Computed values

Within r²SCAN+D3(BJ), AsS₂ in No. 102 is found to have a V/N of 28 A^3/atom.

Pb₃SnSeTe₂S in No. 25 ((001) in-plane biaxial strain of -1.6%) was studied in DFT-PBEsol, where its V/N equals 29 A^3/atom.

Within PBEsol+D3(BJ), K₂CdCl₄ in No. 12 is found to have a V/N of 24 A^3/atom.

Cd5Sn3 in P4/mmm was studied in DFT-PBEsol, where its V/N equals 23 A^3/atom.

WMo₂Se₆ in No. 187 was studied in GFN1-xTB (tight binding) (remark: doubtful: it relaxed to a cell whose proportions differ from the given one's by over 8%), where its V/N equals 20 A^3/atom.

PdTe in Fm-3m (+1% biaxial strain in the (001) plane) was studied in optB88-vdW, where its V/N equals 23 A^3/atom. Experimentally, unstrained PdTe (P63/mmc) has a volume of 21.17 Å³/atom (diffraction).

RuFe₂Al₃ in No. 123 was studied in DFT (r2SCAN) (remark: doubtful: it relaxed to a cell whose proportions differ from the given one's by over 8%), where its V/N equals 13 A^3/atom.

Within r²SCAN+SOC, Y3RuZn3Ge2 in P-62m is found to have a V/N of 19 A^3/atom.